Compound, Space group, Case, lab value, Theory, Remark, Result
LiRuO3, C2/m, -, -, MACE-MPA-0 (machine-learned potential), -, bulk elastic modulus 69 GPa
Hf2TiSiC4, P3m1, "In substituting for Ti, 1 in 4", -, GGA-PBEsol, "doubtful: the moment doesn't fit the electron count, so bands are partly filled on this k-mesh", cell spin magnetic moment 0.816 Bohr magnetons; largest atomic spin magnetic moment 0.085 Bohr magnetons
V2Pt3, I4/mmm, "C_i^{0} defect, 25-atom cell, Pt-rich", -, r²SCAN, -, formation energy 0.8 eV
(110) Cd2OSe surface, I-42d, 5.9 Å film, -, HISS, doubtful: it includes the strain energy of another functional's geometry, surface energy per unit area 0.5 J/m2
Sc2AsSe, P6_3/mmc, "Bi_Sc defect, 25% Bi", -, LDA, -, density of states N(E) averaged over approximately EF ± 0.4 eV 0.493 states/eV per atom
(10-10) Mg3Y3CuGe2 surface, P-62m, 12.4 Å film, -, r2SCAN+D3(BJ), -, density of states N(E) averaged over approximately EF ± 0.2 eV 0.453 states/eV per atom
BaMn2Ge2, I4/mmm, "(101) surface, 11.5 Å film", -, HSE, -, net spin moment 1.6 μ_B/atom
CdZn3O4, Pm, "V_Zn^{0} defect (site 2 of 6), 32-atom cell", "CdZn3O4 (alloy, P63mc): band gap 2.46 eV (film, near-band-edge luminescence)", HSE, -, theoretical largest spacing between adjacent energy levels near the Fermi level 1.209 eV; theoretical energy gap between occupied and unoccupied states 0.273 eV; cell spin magnetic moment 2 Bohr magnetons; largest atomic spin magnetic moment 0.504 Bohr magnetons
TiAl3-type Pd3In, -, "Pt_Pd defect (site 1 of 2), 1 in 24", -, r²SCAN, -, ΔE_sub 0.1 eV
lime (CaO), -, "Au_Ca defect, 1 in 16", "undoped CaO (Fm-3m): band gap 6.9 eV (direct, from optical data)", mBJ, -, theoretical largest spacing between adjacent energy levels near the Fermi level 2.715 eV; theoretical energy gap between occupied and unoccupied states 0.000 eV
(110) Sr2CaMg3 surface, P4/mmm, 5.7 Å film, -, r²SCAN, -, density of states N(E) averaged over approximately EF ± 0.2 eV 0.935 states/eV per atom
TiCoAgAl, P4mm, "(110) surface, 8.0 Å film", -, SOGGA, -, WF 4.2 eV
Ti2CrRh, P4/mmm, "Ti_Rh^{0} defect, 32-atom cell", -, r²SCAN, -, density of states N(E) averaged over approximately EF ± 0.4 eV 0.867 states/eV per atom
Cd3Zn3SSe5, P3m1, "V_Se^{0} defect (site 3 of 5), 36-atom cell", -, HSE, doubtful, theoretical largest spacing between adjacent energy levels near the Fermi level 1.807 eV
CoNi3, R-3m, "(10-10) surface, 4.2 Å film", -, PET-OMat-S (machine-learned potential), -, surface energy per unit area 2.4 J/m2
(010) Hf3Mo2Pd surface, Cmmm, 20.6 Å film, -, HISS, -, WF 4.6 eV
HfS3 (hafnium trisulfide), P2_1/m, "I_S defect (site 3 of 3), 1 in 24", -, r2SCAN+D3(BJ), -, cell parameter a 5.134 angstrom; unit-cell edge length b 3.605 angstrom; cell parameter along the c axis 9.002 angstrom; average bond length at the dopant site (4 nearest neighbors) 2.893 angstrom; ΔV_atom/V_atom 1.290 %
(001) Nb2W surface, I4/mmm, 9.7 Å film, -, r²SCAN, -, WF 3.9 eV
(110) Ta4WCr surface, P4/mmm, 9.0 Å film, -, GGA-PBEsol, -, WF 4.7 eV
rutile MoO2, P42/mnm, -, -, GGA-PBEsol, -, density of states N(E) averaged over approximately EF ± 0.4 eV 0.555 states/eV per atom; electron spin polarization in an energy window around EF 41.09 %; largest atomic spin magnetic moment 1.676 Bohr magnetons
Ag4Cu5, P-1, "(001) surface, 5.8 Å film", -, r²SCAN, doubtful, WF 4.1 eV
MnAlSi, I4mm, "(110) surface, 4.2 Å film", -, HSE06+SOC, -, theoretical band gap 0.0 eV
Mg3Ni5O8, R-3m, "Cu_Ni defect (site 1 of 3), 1 in 10", -, GGA-PBEsol, "not the ground state; doubtful: the cells may be in different spin or electronic states, so their differences needn't come from the stated change", ΔE_sub 0.9 eV
monazite-type lanthanum arsenate, P2_1/c, -, "formation enthalpy -1556.9 kJ/mol, or -2.6894 eV/atom (298 K)", MACE-MPA-0 (machine-learned potential), -, E_form -2.5 eV/atom